First-principles data

HSE run on O1 S1 Y1 in Cmce, (110) slab, 7.7 Å thick film finished: ionization potential (IP) = 5.09 eV
r2SCAN+D3(BJ)-ATM run on Ag2 Sr1 Te2 in C2/c, (010) slab, 8.8 Å thick film finished: ionization potential (IP) = 3.88 eV
HISS+SOC run on BaSrW2O8 in I-4m2, (100) surface, 7.8 Å film finished: ionization potential (IP) = 8.99 eV
HSE run on Cd4S3Te in R3m, (11-20) surface, 10.6 Å film finished: ionization potential (IP) = 5.89 eV
HSE06+D3 run on Mo1 Re1 Se6 Ta1 in Cm, ultrathin sheet, layer number N = 1 finished: ionization potential (IP) = 5.52 eV
GGA-PBEsol run on Be1 Te2 Zn1 in P3m1, (11-20) slab, 6.2 Å thick film finished: ionization potential (IP) = 5.53 eV
HISS run on Cu2 Ge1 Se3 in Cmc21, (110) slab, 11.7 Å thick film finished: ionization potential (IP) = 5.93 eV
MVS run on Br2 Ca1 Hg1 in R-3m, (11-20) slab, 8.3 Å thick film finished: ionization potential (IP) = 4.80 eV
r²SCAN run on B1 Ga1 N1 P1 in P3m1, (11-20) slab, 7.9 Å thick film finished: ionization potential (IP) = 5.41 eV
HISS run on K2PbSSe in P21/m, (010) surface, 10.8 Å film finished: ionization potential (IP) = 4.54 eV
r2SCAN+D3(BJ) run on O2 Sn1 in Pnma, (001) slab, 11.3 Å thick film finished: ionization potential (IP) = 8.47 eV; vs experiment: O2 Sn1 (rutile, P42/mnm): ionisation energy 8.5 eV
r²SCAN run on Cd2 Mg1 S3, (10-10) thin film, t_film ≈ 10 Å, surface ∥ parent {211}_cubic, outermost Cd → Zn finished: ionization potential (IP) = 5.86 eV
GGA-PBEsol run on Co1 Mg1 O3 in R-3, (0001) slab, 9.0 Å thick film finished: ionization potential (IP) = 6.80 eV
r²SCAN run on As2 Zn1 in P43212, (100) slab, 8.0 Å thick film finished: ionization potential (IP) = 4.63 eV
r2SCAN+D3(BJ) run on La3 N1 O1 S2 in C2/m, (110) slab, 7.8 Å thick film finished: ionization potential (IP) = 3.94 eV
r2SCAN+D3(BJ) run on BaTiS4 in C2/c, (001) surface, 5.6 Å film finished: ionization potential (IP) = 5.36 eV
GGA-PBEsol run on Hg1 K4 P2 in R-3m, (11-20) slab, 14.0 Å thick film finished: ionization potential (IP) = 2.81 eV
r²SCAN run on Br6 Cs1 Sb1 Sr1 in P312, (11-20) slab, 3.8 Å thick film (remark: doubtful: the cells may differ in a second way, such as a distortion that only some of them made, so their differences needn't come from the stated change) finished: ionization potential (IP) = 6.56 eV
DFT-LDA run on Mo3 S2 Se4 in Cm, ultrathin sheet, layer number N = 1 (remark: doubtful) finished: ionization potential (IP) = 5.59 eV
r²SCAN run on VNbO4 in C2/m, (110) surface, 7.3 Å film finished: ionization potential (IP) = 4.91 eV
rVV10 run on TiSnPtS6 in R3, sheet, 1 layer (remark: doubtful) finished: ionization potential (IP) = 6.67 eV
SG4 run on Hf1 La2 Mg1 O6, (11-20) thin film, ~11 Å thick finished: ionization potential (IP) = 5.68 eV
HSE run on Cd1 S1 in R3m, (11-20) slab, 4.1 Å thick film finished: ionization potential (IP) = 6.65 eV; vs experiment: Cd1 S1 (P63mc): ionisation energy 7.21 eV
SCAN run on S2 Se6 Sn3 Ti1, Te atom occupying a S lattice site (next to 2 Sn and 1 Ti) in a sheet, 25% Te doping (remark: doubtful) finished: ionization potential (IP) = 6.05 eV